First-principles data

When the zirconium sulfide ZrS2 [R-3m] is calculated with GW (G0W0 from r2SCAN), the calculated least direct gap is 2.65 eV, the quasiparticle weight at valence top is 0.75, the quasiparticle weight at conduction bottom is 0.76, the calculated band gap with spin-orbit coupling is 1.88 eV and the calculated least direct gap with spin-orbit coupling is 2.63 eV. In the lab, ZrS2 (P-3m1) shows a band gap of 1.82 eV.

We ran HSE06 on CsRbMgPb [Ama2] and found that its calculated least direct gap is 0.36 eV, its calculated band gap with spin-orbit coupling is 0.11 eV and its calculated least direct gap with spin-orbit coupling is 0.35 eV.

When ScGa2AlS6 [C2/c] is calculated with HSE06, the calculated least direct gap is 2.55 eV and the calculated band gap with spin-orbit coupling is 2.31 eV.

When KBePO4 [Pna21] is calculated with HSE06, the calculated least direct gap is 7.21 eV and the calculated band gap with spin-orbit coupling is 7.21 eV.

We ran GW (G0W0 from r2SCAN) on spinel Y2MgS4 and found that its calculated least direct gap is 3.62 eV, its quasiparticle weight at valence top is 0.77, its quasiparticle weight at conduction bottom is 0.81, its calculated band gap with spin-orbit coupling is 3.59 eV and its calculated least direct gap with spin-orbit coupling is 3.59 eV. Measurements on Y2MgS4 (phase not stated) find a band gap of 2.38 eV (monoclinic).

We ran r2SCAN+U on the sodium neptunium bromide NaNpBr4 [Imma] and found that its calculated least direct gap is 2.78 eV and its calculated band gap with spin-orbit coupling is 2.62 eV.

When Pb2Cm2O7 [Fd-3m] is calculated with HSE06, the calculated least direct gap is 1.85 eV.

We ran HSE06 on the rubidium lithium calcium fluoride Rb3LiCa2F9 [P-3m1] and found that its calculated least direct gap is 0.45 eV.

When Ac3O4Br [Cmcm] is calculated with HSE06, the calculated least direct gap is 4.27 eV, the calculated band gap with spin-orbit coupling is 4.14 eV and the calculated least direct gap with spin-orbit coupling is 4.14 eV.

We ran HSE06 on the potassium calcium uranium selenide K2CaUSe4 [P2/m] and found that its calculated least direct gap is 2.51 eV.

When the silver copper sulfide Ag3CuS2 [R-3m] is calculated with HSE06, the calculated least direct gap is 2.52 eV and the calculated band gap with spin-orbit coupling is 2.47 eV. Experimentally, Ag3CuS2 (jalpaite, I41/amd) has an optical gap of 1.05 eV (optical reflectance). Experimentally, Ag3CuS2 (room-temperature tetragonal, I41/amd) has a band gap of 1.05 eV (powder, 300 K, diffuse reflectance).

We ran HSE06 on C14H12Br4 [P-1] and found that its calculated least direct gap is 3.45 eV and its calculated band gap with spin-orbit coupling is 3.15 eV.

When the cesium silver bromide Cs4AgBr3 [Cmmm] is calculated with r2SCAN+rVV10, the calculated least direct gap is 2.46 eV.

When HfF4·3H2O [P21/c] is calculated with HSE06, the calculated least direct gap is 8.26 eV, the calculated band gap with spin-orbit coupling is 8.26 eV and the calculated least direct gap with spin-orbit coupling is 8.26 eV.

When C10H7N3S2 [P21/m] is calculated with r2SCAN+rVV10, the calculated least direct gap is 2.46 eV.

We ran HSE06 on K3Mg2CdF9 [P-3m1] and found that its calculated least direct gap is 7.74 eV and its calculated band gap with spin-orbit coupling is 7.67 eV.

We ran HSE06 on TlIO4 [I41/a] and found that its calculated least direct gap is 3.34 eV, its calculated band gap with spin-orbit coupling is 3.15 eV and its calculated least direct gap with spin-orbit coupling is 3.31 eV.

When the magnesium cobalt oxide Mg6CoO8 [Fm-3m] is calculated with HSE06, the calculated least direct gap is 3.48 eV.

When Na3Pr2TmSe6 [C2/m] is calculated with HSE06 (remark: 4f levels left out), the calculated least direct gap is 2.93 eV.

We ran r2SCAN+rVV10 on the silver lead fluoride Ag2PbF6 [P-1] and found that its calculated least direct gap is 0.88 eV and its calculated band gap with spin-orbit coupling is 0.83 eV.

When Ni5P6TeO24 [R3] is calculated with HSE06, the calculated least direct gap is 0.35 eV and the calculated band gap with spin-orbit coupling is 0.34 eV.

When the strontium tin telluride SrSn2Te3 [P-3m1] is calculated with r2SCAN+rVV10, the calculated least direct gap is 0.84 eV and the calculated band gap with spin-orbit coupling is 0.65 eV.

When BaSrO2 [P4/mmm] is calculated with GW (G0W0 from r2SCAN), the calculated least direct gap is 4.23 eV, the quasiparticle weight at valence top is 0.76, the quasiparticle weight at conduction bottom is 0.84, the calculated band gap with spin-orbit coupling is 4.11 eV and the calculated least direct gap with spin-orbit coupling is 4.12 eV.

When Fr2MoF5 [P4/mmm] is calculated with HSE06, the calculated least direct gap is 3.66 eV.